rVV10 predicts that LaSc2O4 [Cmcm] has a near-Fermi-level density of states (DOS, window half-width ≈ 0.4 eV) of 0.296 states/eV per atom.

HSE06 predicts that Ba9Te2SeC9 [P-62m] has a calculated bandgap energy of 1.43 eV.

HSE06 predicts that Rb3NbO4 [I-42m] ((100) in-plane biaxial strain of +4.5%, no out-of-plane cell relaxation) has an average electron effective mass of 0.61 mₑ.

r²SCAN+D3(BJ) gives carbon bisulfide [Pnma] (P = 2 GPa) a minimum optical phonon frequency ω_min at the Γ point (imaginary modes negative) of 34.03 1/cm.

PBEsol predicts that Ti2V2C3 [R3m] has a near-Fermi-level density of states (DOS, window half-width ≈ 0.2 eV) of 0.492 states/eV per atom.

r²SCAN gives YPd2Ge2 [P4/nmm] a calculated density of 8.098 g/cm^3, an average nearest-neighbour interatomic distance of 2.618 angstrom, a unit-cell parameter a of 4.232 angstrom, a cell length c of 10.23 angstrom and an avg. 1NN shell distance (Pd site) of 2.499 angstrom.

r²SCAN predicts that Ti2Co2Ag [P4/mbm] (lattice parameters set to Hf2Co2Ag values) has an average nearest-neighbour interatomic distance of 2.613 angstrom and an average Ti-site bond length (6 nearest neighbors) of 2.598 angstrom.

PET-OMat-S (machine-learned potential) gives MoCu3Se4 [P-43m] an average volume per atom of 22.0 Å³ per atom.

r²SCAN+rVV10 gives As2Ge3S3Te3 [R3m] a calculated density of 5.363 g/cm^3, an average nearest-neighbour interatomic distance of 2.652 angstrom, a unit-cell parameter a of 3.896 angstrom, a cell length c of 59.84 angstrom and an avg. 1NN shell distance (As site) of 2.776 angstrom.

HSE06 gives HfRu2Cu [P4/mmm] (at 4 GPa) a near-Fermi-level density of states (DOS, window half-width ≈ 0.2 eV) of 0.609 states/eV per atom and an average electron speed at the Fermi level of 7.073 10⁵ m/s.

r²SCAN gives LaY2In3Se6 [C2/c] an average volume per atom of 29.7 Å³ per atom.

HSE06+D3 predicts that carbon diselenide [Pnma] (remark: doubtful) has an average electron effective mass of 1.34 mₑ.

When unstrained AgInSe2 (I-42d) is measured, the volume is 27.00 Å³/atom (diffraction). PBEsol gives tetragonal AISe (-0.5% (110) biaxial strain) an average volume per atom of 27.2 Å³ per atom.

r²SCAN gives AgZrPd2 [P6_3/mmc] a calculated density of 9.549 g/cm^3, an average nearest-neighbour interatomic distance of 2.717 angstrom, a unit-cell parameter a of 4.446 angstrom, a cell length c of 8.370 angstrom and an average Ag-site bond length (6 nearest neighbors) of 2.674 angstrom.

r²SCANh predicts that FeSeSN3Cl2 [P-1] has a calculated bandgap energy of 1.14 eV.

r²SCAN predicts that FeBi6O12 [R-3] has a magnetization M of 0.19 Bohr magnetons per atom.

HSE06 predicts that Sc6Sn2As [P-62m] has a calculated bandgap energy of 0.00 eV.

PBEsol predicts that In3B2SbAs4 [Imm2] (under uniaxial strain of -3.6% in the [100] direction) (remark: doubtful) has a total energy per atom referenced to zero strain of 7.573 meV/atom.

In experiments on SrO (Fm-3m), the formation enthalpy is -590.4 kJ/mol (298 K). N12 gives rock-salt SrO [Fm-3m] a formation energy per atom of -2.62 eV/atom.

LDA gives Co2GaGe [Fm-3m] a calculated bandgap energy of 0.00 eV.

LMBJ predicts that tetragonal strontium tungsten oxide (-2.4% (110) biaxial strain) has a calculated bandgap energy of 5.58 eV.

HISS gives CuAuInAlTe4 [I-4] an average volume per atom of 29.9 Å³ per atom.

r²SCAN predicts that Mg2NiCd [Fm-3m] has a near-Fermi-level density of states (DOS, window half-width ≈ 0.2 eV) of 0.384 states/eV per atom, an average electron speed at the Fermi level of 8.708 10⁵ m/s, a Voigt–Reuss–Hill shear modulus of 29.10 GPa, a modulus of elasticity (Hill average) of 76.99 GPa, an elastic constant C11 of 86.52 GPa and an elastic constant C12 of 65.34 GPa.

EAM (force field) gives CoPt2Ni [P4/mmm] an average volume per atom of 12.7 Å³ per atom.